How well do first-principles methods describe C2H2BF3IN (P21/c)?

### Volume
| source | value | notes |
|---|---|---|
| expt. | 14.87 Å³/atom | 173 K, diffraction |
| r2SCAN+rVV10 | 13.78 Å³/atom | calculated |